Simulation summary

ordered Sc0.5In0.5N [P4/nmm] was studied in PBEsol, where its lowest optical phonon frequency at Γ (imaginary shown as negative) equals 114.5 cm^-1, its isotropic average of the lattice thermal conductivity tensor at room temperature equals 13.01 W/m·K, its lattice contribution to the thermal conductivity normal to the c axis at room temperature equals 14.66 W/m·K, its c-axis component of the lattice thermal conductivity tensor at room temperature equals 9.713 W/m·K and its mean κ_lat of the monoisotopic crystal at room temperature equals 13.03 W/m·K. AsCs3O4 [P63] (at the lattice parameters of Tl3AsO4) was studied in HSE06, where its computed smallest valence-to-conduction band gap at the same k-point equals 4.078 eV. Within HSEsol, O4PSc [Cmmm] (at the lattice parameters of ScSbO4) is found to have a computed smallest valence-to-conduction band gap at the same k-point of 1.691 eV. CuNb2OS5 [P1] (+3% [010] uniaxial strain) was studied in PET-OMAD-S (machine-learned potential), where its lowest optical phonon frequency at Γ (imaginary shown as negative) equals 86.12 cm^-1. Within PBEsol, MoRh2Zr3 [P4/mmm] is found to have a density of electronic states g(E) within roughly 0.2 eV on either side of the Fermi level of 0.666 states/eV per atom, a Hill shear modulus of 51.29 GPa, a Young's modulus (Voigt–Reuss–Hill average) of 140.2 GPa, a C11 of 249.0 GPa, a C12 of 168.8 GPa and a C13 of 115.9 GPa. Rh3SiY2 [R-3m] was studied in PBEsol, where its density of electronic states g(E) within roughly 0.2 eV on either side of the Fermi level equals 0.510 states/eV per atom, its Hill shear modulus equals 61.90 GPa, its Young's modulus (Voigt–Reuss–Hill average) equals 164.4 GPa, its C11 equals 274.6 GPa, its C12 equals 85.08 GPa and its C13 equals 106.9 GPa. Within MACE-MPA-0 (machine-learned potential), BaLa2Mg3 [P4/mmm] is found to have a C44 of 26.34 GPa, a Poisson's ratio (Voigt–Reuss–Hill average) of 0.247, a polycrystalline longitudinal sound velocity of 3.674 km/s, a speed of sound (shear waves, polycrystal) of 2.130 km/s and a θD from the mean sound velocity of 217.3 K. Within r²SCAN, chalcopyrite CdP2Si (+2% isotropic strain within the (100) plane) is found to have a lowest optical phonon frequency at Γ (imaginary shown as negative) of 70.62 cm^-1, a direction-averaged optical dielectric constant of 9.707 and a static refractive index n(0) averaged over directions of 3.116. When unstrained CdP2Si (I-42d) is measured, the refractive index is 3.11 (at 1064 nm, along c, quoted index for the pump beam). Within PBEsol, Cu3Si2 [R-3m] (remark: without LO-TO splitting) is found to have a highest phonon wavenumber at q = 0 (without LO–TO splitting) of 342 cm^-1. Within LDA, Lu2Hf2O5Se2 [I4/mmm] is found to have a harmonic average of the effective mass of holes over crystal directions of 0.447 m0. α-SrSiO3 [C2/c] was studied in LDA, where its computed smallest valence-to-conduction band gap at the same k-point equals 4.664 eV. C3Hf2Nb [P-3m1] (-0.8% [0001] uniaxial strain) was studied in AM05, where its density of electronic states g(E) within roughly 0.2 eV on either side of the Fermi level equals 0.269 states/eV per atom. ordered SnS1.5Te0.5 [P3m1] was studied in BEEF-vdW (remark: doubtful: it relaxed to a cell whose proportions differ from the given one's by over 8%), where its density of electronic states g(E) within roughly 0.2 eV on either side of the Fermi level equals 0.283 states/eV per atom. Within MACE-MPA-0 (machine-learned potential), LuMgNO [Pmma] is found to have a bulk modulus of 129 GPa. Within PBEsol, BaBrClH [Pm] (-0.5% isotropic strain within the (001) plane) is found to have a total (electronic + ionic) dielectric constant of 8.7. Rb3KS2 [P-4m2] was studied in r²SCAN, where its ΔHf equals -1.24 eV/atom. In2Ag2SnSb [P4mm] was studied in HSE06, where its ΔHf equals 0.03 eV/atom. Within r²SCAN, ordered SnSb1.5As1.5 [Fmm2] (remark: doubtful: the cell and its end members may not have kept one structure) is found to have a ΔH_mix relative to SnSb3 (Pmm2) and SnAs3 (Pmm2) of -15.32 meV per atom. Ba2CaTe3 [P-3m1] was studied in PBEsol, where its lowest optical phonon frequency at Γ (imaginary shown as negative) equals 56.95 cm^-1, its direction-averaged optical dielectric constant equals 6.564, its isotropic average of the lattice thermal conductivity tensor at room temperature equals 3.512 W/m·K, its lattice contribution to the thermal conductivity normal to the c axis at room temperature equals 3.350 W/m·K, its c-axis component of the lattice thermal conductivity tensor at room temperature equals 3.835 W/m·K and its mean κ_lat of the monoisotopic crystal at room temperature equals 3.575 W/m·K. Within r²SCAN, LuY2Cu [P4/mmm] (on the lattice of LaY2Cu) is found to have an avg. NN distance rNN of 3.151 angstrom and a ⟨d⟩ from the Lu site to its 12 NNs of 3.678 angstrom. Pb3S3TeZn [R3m] was studied in PBEsol, where its atomic volume equals 27.5 Å^3/atom. Within HSE06, Cu2SnSb [R3m] is found to have a density of electronic states g(E) within roughly 0.2 eV on either side of the Fermi level of 0.346 states/eV per atom and an average vF of 10.67 10⁵ m/s. CsPt2Se3 [R-3m] was studied in EV93, where its computed band gap equals 1.24 eV. Within r²SCAN, NV8 [Fm-3m] is found to have a ΔHf of -0.17 eV/atom.